First-principles data

We ran GAM on cubic WRh$_{3}$ in Pm$\bar{3}$m and found that its calculated bandgap is 0.00 eV.
We ran HSE12s on orthorhombic Zr$_{4}$Ti$_{2}$VBi in Amm2 and found that its calculated bandgap is 0.00 eV.
We ran DFT (r2SCAN) on monoclinic PbZnSe$_{2}$ in C2/m and found that its calculated bandgap is 0.52 eV.
When tetragonal TaAs in I4$_{1}$md is calculated with hybrid DFT (HSE06), the calculated bandgap is 0.00 eV.
When tetragonal FeGe$_{2}$ in P4/mmm (FM) is calculated with DFT (r2SCAN), the calculated bandgap is 0.00 eV. As measured, FeGe2 (I4/mcm) has a band gap of 0 eV (metallic, no gap).
We ran DFT (PBEsol) on hexagonal Ni$_{3}$In$_{2}$Bi in P6/mmm and found that its calculated bandgap is 0.00 eV.
When orthorhombic Cu$_{3}$AsS$_{2}$Se$_{2}$ in Fmm2 ((100) in-plane biaxial strain of +0.8%) is calculated with DFT-LDA, the calculated bandgap is 0.00 eV.
We ran revTPSS on monoclinic ScIn$_{2}$SiS$_{2}$ in C2/c and found that its calculated bandgap is 0.00 eV.
We ran hybrid DFT (HSE06) on monoclinic CuWO$_{3}$F$_{2}$ in P2$_{1}$/m and found that its calculated bandgap is 4.22 eV.
We ran DFT (r2SCAN) on alpha-rhombohedral B (uniaxial strain ∥ [11$\bar{2}$0]: -1.6%) and found that its calculated bandgap is 1.41 eV. When unstrained B (phase not stated) is measured, the band gap is 1.6 eV.
When orthorhombic NbMoRuIr$_{5}$ in Pmm2 is calculated with hybrid DFT (HSE06), the calculated bandgap is 0.00 eV.
When tetragonal CoPt$_{6}$Sn in P4/mmm is calculated with hybrid DFT (HSE06), the calculated bandgap is 0.00 eV.
When triclinic C$_{8}$H$_{16}$N$_{2}$O$_{8}$S$_{2}$ in P$\bar{1}$ (-1.5% strain along the [001] axis, no transverse cell relaxation) is calculated with HSE06+D3, the calculated bandgap is 4.74 eV.
When orthorhombic Ba$_{2}$Sc$_{2}$O$_{5}$ in Pbam (at 6 gigapascals) is calculated with hybrid DFT (HSE06), the calculated bandgap is 4.29 eV.
We ran DFT (r2SCAN) on monoclinic KNaPuCl$_{6}$ in Cm ((001) in-plane biaxial strain of +3%) and found that its calculated bandgap is 0.88 eV.
We ran hybrid DFT (HSE06) on Zn$_{2}$SiO$_{4}$-V in Imma and found that its calculated bandgap is 4.14 eV. When Zn2SiO4 (willemite, R-3) is measured, the band gap is 5.4 eV.
We ran HSEsol on monoclinic Sr$_{2}$AuSbO$_{6}$ in C2/m and found that its calculated bandgap is 3.45 eV.
When monoclinic MgV$_{2}$O$_{2}$F$_{8}$ in C2/m ((001)-plane biaxial strain: +2%, cell clamped out of plane) is calculated with HSE06+D3, the calculated bandgap is 5.49 eV.
When tetragonal Ca$_{2}$MoO$_{5}$ in I4mm is calculated with GW (G0W0 from HSE06), the calculated bandgap is 5.29 eV.
We ran BEEF-vdW on rhombohedral ZnIrH$_{6}$ in R$\bar{3}$ and found that its calculated bandgap is 0.00 eV.
We ran HSE12 on LaCuZnGe2 in I-4m2 (on the lattice of SrCuZnGe2) and found that its calculated bandgap is 0.00 eV.
We ran DFT-LDA on B2 NiTi in Pm-3m (at 4 GPa) and found that its calculated bandgap is 0.00 eV. Experimentally, NiTi (austenite, Pm-3m) at ambient pressure has a band gap of 0 eV (metallic, no gap).
When orthorhombic Zr$_{2}$CrHf$_{2}$Mn in Cmcm is calculated with hybrid DFT (HSE06) (remark: doubtful: it relaxed to a cell whose proportions differ from the given one's by over 8%), the calculated bandgap is 0.00 eV.
When tetragonal K$_{2}$BaTa$_{2}$O$_{7}$ in I4/mmm is calculated with DFT (PBEsol), the calculated bandgap is 2.04 eV.